Formula & Space group & System & Theory & Calculated band gap [eV] & expt. \\
\hline
Ti$_{2}$PdZn & P4/mmm & +2% biaxial strain in the (001) plane, other dimensions held & DFT-PBE & 0.00 & - \\
Ba$_{2}$ZrTiO$_{6}$ & Fm$\bar{3}$m & - & r²SCAN0 & 4.90 & Ba2ZrTiO6 (alloy, Pm-3m): band gap = 3.3 eV (diffuse reflectance) \\